HSE06 gives Ca1 F6 Nb1 [R-3m] a ΔHf of -3.56 eV/atom.
r²SCANh predicts that Mg16HfSn15O48 [R3] has a ΔHf of -2.38 eV/atom.
r²SCAN gives Ir1 Mo8 O48 Sc15 [Fmm2] a ΔHf of -2.95 eV/atom.
r²SCAN predicts that Cu1 Ga2 Ti1 [P4/mmm] has a ΔHf of -0.29 eV/atom.
r²SCAN predicts that Ge1 Hf3 O8 [I-42m] has a ΔHf of -3.32 eV/atom.
HSE06 gives Li5 Nb6 O18 [P1] a ΔHf of -2.58 eV/atom.
HSE06 gives Sr17Cu18CdP18 [P-3m1] a ΔHf of -0.88 eV/atom.
r²SCAN gives O11 Sn4 Zn4 [P1] a ΔHf of -1.59 eV/atom.
r²SCAN predicts that Ca3 N4 Na1 V1 [P-1] has a ΔHf of -1.15 eV/atom.
GGA-PBEsol gives Ru63Cu [Fmm2] a ΔHf of 0.02 eV/atom.
r²SCAN+rVV10 gives La2IrGa [Amm2] a ΔHf of -0.69 eV/atom.
r²SCAN+rVV10 predicts that Ca1 Ge1 N1 [P4/nmm] has a ΔHf of -0.84 eV/atom.
r²SCAN gives D024 ZrPd3 a ΔHf of -0.85 eV/atom. In experiments on it, the formation enthalpy is -337.6 kJ/mol (powder, direct synthesis calorimetry).
r²SCAN+rVV10 predicts that S8 Sb14 Te13 [R-3] has a ΔHf of -0.18 eV/atom.
r²SCAN predicts that Ca1 In2 Pd1 [Cmcm] has a ΔHf of -0.71 eV/atom.
r²SCAN+rVV10 gives As1 In3 P2 [Cc] a ΔHf of -0.35 eV/atom.